First-principles data

formula; symmetry; system; functional; result; observed
Zr3N4; Pnma; -; DD-r²SCANH with spin-orbit coupling; theoretical band gap 0.6 eV; band gap 1.8 eV (optical absorption)
LuAsO4; I41/amd; (100) surface, on: cation; DFT (r2SCAN); "E_ads (H2O, metal/metalloid ion site) -0.96 eV; E_ads (NH3, metal/metalloid ion site) -1.10 eV; E_ads(H2O) − E_ads(NH3) on a metal or metalloid ion 0.14 eV"; -
Y2Sc3Ru4; I4/mmm; -; DFT (r2SCAN); "theoretical density 6.96 g cm⁻³; E_hull (compound itself excluded from the hull) 27 meV per atom; atomization energy per atom 5.51 eV/atom; electronic density of states at the Fermi level N(EF) 0.57 per eV per atom"; -
KBiO3; C2/m; treated as non-magnetic; r²SCAN+rVV10; volume per atom 17 Å^3/atom; -